## La4O4Se3 (space group Amm2, no. 38)
DD-r2SCANH with spin-orbit coupling results
excess of the smallest direct bandgap over the fundamental bandgap at the DD-r2SCANH level: 0.02 eV

## Eu2MoO4S2 (space group I-42m, no. 121)
the Hubbard-I limit (on PBEsol, with multiplets scaled to measurement) results
energy to transfer an electron from the filled bands into the 4f shell: 0.80 eV
lanthanide valence in the Hubbard-I approximation: 3

## Ba2Fe2O5 (space group Pbam)
DFT-r2SCAN results
net spin moment: 0.00 μB/atom

## NiBe2Ge (space group I4/mmm, no. 139)
DFT-r2SCAN results
ρ: 5.83 g cm⁻³
atomization energy per atom: 3.91 eV atom⁻¹
DOS at the Fermi level: 0.23 per eV per atom

## BeHF (space group Pna21, no. 33)
r2SCANh results
net spin moment: 0.00 μB/atom

## NaBSe2 (space group Pmna, no. 53)
DFT-r2SCAN results
net spin moment: 0.00 μB/atom

## Al2(CN2)3 (space group C2/m, no. 12)
DFT-r2SCAN results
ρ: 2.48 g cm⁻³
ΔE vs. competing phases: 96 meV per atom
atomization energy per atom: 5.84 eV atom⁻¹

## Na2O2 (space group Immm, no. 71)
DFT-PBE results
ρ: 2.37 g cm⁻³
atomization energy per atom: 3.15 eV atom⁻¹
measured: Na2O2 (hexagonal, P-62m): density = 2.6 g/cm³

## LaOsGe (space group P4/nmm, no. 129)
DFT-r2SCAN results
atomic volume: 22.3 Å3/atom

## LiMnPd2O4 (space group Cccm, no. 66)
r2SCAN+U results
calculated band gap: 1.39 eV

## Mn2CrReO6 (space group R3, no. 146)
r2SCAN+U results
remark: the magnetic order is undecided
maximum on-site magnetic moment: 4.10 Bohr magnetons
magnetization: 0.54 T
ferromagnetic stabilization energy relative to the lowest competing magnetic order: -7.1 meV per magnetic atom

## ScNiSi (space group P4/nmm, no. 129), spin polarization neglected
DFT-r2SCAN results
atomic volume: 15.4 Å3/atom
measured: ScNiSi (Pnma): volume = 14.81 Å³/atom (diffraction)